Simulation summary

## Cd4Zn4S5Se3 (P3m1)
mBJ results
calculated electronic band gap: 2.0 eV

## CaPd2Sn (C2/m)
optB88-vdW results
calculated electronic band gap: 0.0 eV

## CuInSiS4 (I-4), +1% biaxial strain in the (001) plane, other dimensions held
revM06 results
calculated electronic band gap: 4.4 eV

## SrMg6Y (P4/mmm), on the lattice of CaMg6Y
PBEsol results
calculated electronic band gap: 0.0 eV

## Li2MgZnH6 (R3), at 12 GPa
HSE06 results
calculated electronic band gap: 4.2 eV

## CdI2-type SnSe2, +3% uniaxial strain along [11-20]
HSE06+D3(BJ) results
calculated electronic band gap: 0.9 eV
lab value: unstrained SnSe2 (CdI2 type (C6), P-3m1): band gap 1.0 eV (indirect)

## V2Co3Ni (Cmmm), at 5 GPa
r2SCAN+rVV10 results
calculated electronic band gap: 0.0 eV

## L12 CrPd3 (Pm-3m), +2.25% shear strain between [110] and [001]
HSE06 results
remark: not the ground state
calculated electronic band gap: 0.0 eV

## Y6SnGeC2 (Fm-3m)
HISS results
calculated electronic band gap: 0.0 eV

## IrCuZnAl (I-4m2)
optPBE-vdW results
calculated electronic band gap: 0.0 eV

## YPd2P2 (P4/mmm)
HSE03+SOC results
calculated electronic band gap: 0.0 eV

## zinc-blende AlP (F-43m), +1% uniaxial strain along [110]
DD-r2SCANH results
calculated electronic band gap: 2.5 eV
lab value: unstrained AlP (zincblende, F-43m): band gap 2.45 eV (298 K, indirect)

## CoInSn4 (P4/mmm), on the lattice of CoAuSn4
HSE06 results
calculated electronic band gap: 0.0 eV

## Sc2Se3 (C2/c), on the lattice of Sc2S3
LDA results
calculated electronic band gap: 0.0 eV
lab value: unstrained Sc2Se3 (Fddd): band gap 2.13 eV

## PbZn3Se2Te2 (R3m), on the lattice of HgZn3Se2Te2
HSE06 results
calculated electronic band gap: 1.3 eV

## In4AlPAs4 (Imm2), +3% uniaxial strain along [100], other dimensions held
r²SCAN results
calculated electronic band gap: 0.4 eV

## Sr2PdPtPb6 (Amm2), on the lattice of Sr2PdPtSn6
HSE06 results
calculated electronic band gap: 0.0 eV

## Cs2Cd2SSe2 (C2/m), +2% biaxial strain in the (100) plane
HSE06 results
calculated electronic band gap: 2.3 eV

## YSc2Al3N6 (P3m1)
AM05 results
remark: doubtful: the gap is so narrow that the bands may be crossed or inverted
calculated electronic band gap: 0.0 eV

## Ga2AlN3 (I-4m2), -0.8% uniaxial strain along [110]
WC results
calculated electronic band gap: 2.4 eV
lab value: Ga2AlN3 (alloy, P63mc): band gap 4.09 eV (film, photoluminescence peak)

## Pb2Zn2S3Se (R3m)
HSE06 results
calculated electronic band gap: 1.3 eV

## Mg3Cu2Zn (Cmmm), on the lattice of Mg3Au2Zn
HSE06 results
calculated electronic band gap: 0.0 eV

## 2H-SiGe, +2.4% biaxial strain in the (0001) plane, other dimensions held
GFN1-xTB (tight binding) results
calculated electronic band gap: 0.5 eV
lab value: Si0.5Ge0.5 (alloy, amorphous): optical gap 1.45 eV (film, hydrogenated a-Si,Ge:H, about 50 at.% Ge, glow discharge, Tauc plot)

## MgSe (Cmc21)
HSE06 results
calculated electronic band gap: 3.7 eV
lab value: MgSe (zinc blende, F-43m): band gap 4.05 eV (300 K)

## BiTeO (I4/mmm), on the lattice of BiSeO
SG4 results
calculated electronic band gap: 0.0 eV

## Ag3In2GaS6 (C2/m)
HSE06 results
calculated electronic band gap: 1.9 eV

## SrMgAg5 (I-4m2), -1.5% uniaxial strain along [001]
HSE06 results
calculated electronic band gap: 0.0 eV

## Pd5In2Cu (I4/mmm)
HSE12 results
calculated electronic band gap: 0.0 eV

## T′-La2CuO4 (I4/mmm)
HISS results
calculated electronic band gap: 0.0 eV

## HfTiSe4 (C2/m)
HSE06 results
calculated electronic band gap: 0.5 eV

## Pb2SnSe2Te (P-3m1), +4.5% biaxial strain in the (10-10) plane, other dimensions held
HISS results
calculated electronic band gap: 0.7 eV

## TiPd3Zn2 (P4/mmm)
r2SCAN+D3(BJ) results
calculated electronic band gap: 0.0 eV